Crystal  Space group  observed  Method  Volume [Å3/atom]
NbPt2  Immm  volume 15.60 Å³/atom (diffraction)  MACE-MPA-0 (machine-learned potential)  16.3
Co2PdPtNi5  Cm  -  PBEsol  11.5